LDA gives K2NiF4-type ZrBa2O4 (+3% shear, axes [001] and [100]) a ΔE vs. the undeformed cell of 2.223 meV atom⁻¹ and a τ_shear of 1.459 GPa.
r2SCAN predicts that Co8P8Te5Se3 in P1, triclinic ((001)-plane biaxial strain: -3%, cell clamped out of plane) (remark: doubtful: the cell isn't fully relaxed) has an electron effective mass m* of 1.34 m_0.
SCAN predicts that NbLuO4 in I41/amd, tetragonal has an electron effective mass m* of 1.01 m_0.
PBEsol predicts that CrCuSr2O3S in Pmmn, orthorhombic (up-up-down-down antiferromagnetic order) has a magnetic moment of 0.00 μB per atom.
HSE06+D3(BJ) predicts that C18H10Cl2 in P-1, triclinic (at 6 GPa) (remark: doubtful: the cell isn't fully relaxed) has an electron effective mass m* of 3.55 m_0.
r2SCAN+D3(BJ)-ATM predicts that VSnNb2S8 in Pmm2, orthorhombic (remark: doubtful) has a magnetic moment of 0.21 μB per atom.
PBEsol predicts that ZnPd6Cr in P4/mmm, tetragonal (moments aligned ↑↑↓) has a calculated band gap of 0.00 eV.
LDA predicts that SrH4O2Br2 in C2/m, monoclinic (remark: doubtful: it includes the strain energy of another functional's geometry) has a heat of formation of -1.64 eV/atom. Experimentally, SrH4O2Br2 (phase not stated) has a formation enthalpy of -1.53 eV/atom (single crystal).
PBEsol predicts that Ru7NiV2Si6 in Fmm2, orthorhombic (-0.75% (001) biaxial strain) has an electronic density of states near the Fermi level (within about 0.4 eV) of 0.564 states/eV per atom, a ΔE vs. the undeformed cell of 2.052 meV atom⁻¹ and an average in-plane stress (tensile positive) of -3.442 GPa.
r2SCAN predicts that Co6Mn5Si in Immm, orthorhombic has a length of lattice vector a of 3.990 Å, a cell parameter along the b axis of 5.659 Å, a lattice parameter c of 11.99 Å, a theoretical density of 8.053 g/cm^3 and a mean NN distance of 2.433 Å.
HSE06 gives V2OH2F2 in C2/c a min. O–1NN distance of 1.757 Å and a maximum distance from O to its first-shell neighbors of 1.757 Å.
GLLB-SC predicts that alpha-GaAgO2 in R-3m, rhombohedral (+1.5% (0001) biaxial strain) has a calculated band gap of 1.59 eV. Experimentally, unstrained GaAgO2 (R-3m) has an optical gap of 2.38 eV (optical onset).
r2SCAN predicts that In2Au2Sb in P-3m1, trigonal (-2% (0001) biaxial strain) has a volume of 23.9 Å3/atom.
MACE-MPA-0 (machine-learned potential) gives Sr2MgGa2As4 in C2/m (+1.5% shear strain between [100] and [010]) a ΔE vs. the undeformed cell of 0.331 meV atom⁻¹ and a τ_shear of 0.291 GPa.
PBEsol predicts that Np in P4/nmm, tetragonal ((001)-plane biaxial strain: +3%, cell clamped out of plane) has an electronic density of states near the Fermi level (within about 0.2 eV) of 2.603 states/eV per atom, a ΔE vs. the undeformed cell of 57.58 meV atom⁻¹ and an average in-plane stress (tensile positive) of 15.53 GPa.
PBEsol predicts that Sn2Cu3Pd4 in C2/m, monoclinic (-2% (100) biaxial strain) has an electronic density of states near the Fermi level (within about 0.2 eV) of 0.288 states/eV per atom, a ΔE vs. the undeformed cell of 9.544 meV atom⁻¹ and an average in-plane stress (tensile positive) of -5.153 GPa.